tetragonal Au2Cu2SnSb (No. 107) was studied in r2SCAN, where its near-Fermi-level density of states (DOS, window half-width ≈ 0.2 eV) equals 0.294 states/eV per atom.
rhombohedral ZrWSiN (No. 160) (at 15 GPa) was studied in r2SCAN+SOC, where its near-Fermi-level density of states (DOS, window half-width ≈ 0.2 eV) equals 0.529 states/eV per atom and its Fermi-surface average of vF equals 3.955 10⁵ m/s.
Within PBE, monoclinic SiGe3O8 (No. 5) is found to have a harmonic mean of the directional hole effective masses of 2.940 m0.
Within PBEsol, TiAs (P63/mmc) (-0.5% uniaxial strain along [1-100]) is found to have a near-Fermi-level density of states (DOS, window half-width ≈ 0.2 eV) of 0.461 states/eV per atom.
monoclinic Ge2Si5C5 (No. 8) (at 3 GPa) was studied in PBE, where its largest Ge–ligand distance in the first coordination shell equals 2.299 Å and its ΔV/V equals -2.212 %.
rhombohedral MgGeN2 (magnesium germanium nitride) (No. 160) was studied in PBE, where its formation energy per atom equals -0.33 eV atom⁻¹.
Within PBE, monoclinic HfZr3C2N2 (No. 8) (-0.75% biaxial strain in the (100) plane) is found to have a lattice constant a of 10.94 Å, a lattice parameter b of 3.256 Å, a unit cell dimension c of 5.640 Å, a mass density of 8.463 g/cm^3, a mean nearest-neighbour (NN) spacing of 2.297 Å and a minimum distance from Zr to its nearest neighbors of 2.301 Å.
Within PBEsol, rhombohedral NaBiO2 (No. 166) is found to have a harmonic mean of the directional hole effective masses of 2.533 m0.
Experimentally, Pd (Fm-3m) has a volume of 14.71 Å³/atom (diffraction). hcp palladium (No. 194) was studied in PBE, where its mean atomic volume equals 15.4 Å³/atom.
Within optB88-vdW, tetragonal TiIrCo2 (No. 123) is found to have a near-Fermi-level density of states (DOS, window half-width ≈ 0.2 eV) of 1.102 states/eV per atom and a Fermi-surface average of vF of 3.037 10⁵ m/s.
cubic YScFe4 (No. 216) was studied in PBEsol, where its near-Fermi-level density of states (DOS, window half-width ≈ 0.2 eV) equals 0.821 states/eV per atom, its spin polarization ratio near the Fermi energy equals 9.92 % and its maximum local spin moment equals 1.600 μ_B.
monoclinic Ca2IrNiO6 (No. 14) was studied in PBE+U, where its formation energy per atom equals -2.13 eV atom⁻¹.
Within SevenNet-l3i5 (machine-learned potential), monoclinic ScGa2AlO6 (No. 8) is found to have a compression modulus of 150 GPa.
Experimentally, ScAg2 (I4/mmm) has a = 3.519, c = 8.992 Å (MoSi2 type). ScAg2 (I4/mmm) was studied in PBE, where its mass density equals 7.589 g/cm^3, its mean nearest-neighbour (NN) spacing equals 2.929 Å, its lattice constant a equals 3.567 Å, its unit cell dimension c equals 8.966 Å and its average Ag-site bond length (10 nearest neighbors) equals 2.944 Å.
Experiment gives CeRuPO (ZrCuSiAs type, P4/nmm) at ambient pressure a band gap of 0 eV (a metal, no gap). tetragonal CeRuPO (No. 129) (at 5 GPa) was studied in PBEsol, where its calculated Eg equals 0.00 eV.
PtPdSi (F-43m) was studied in SevenNet-0 (machine-learned potential) (remark: without LO-TO splitting), where its maximum zone-center phonon frequency (no LO-TO splitting) equals 290 cm^-1.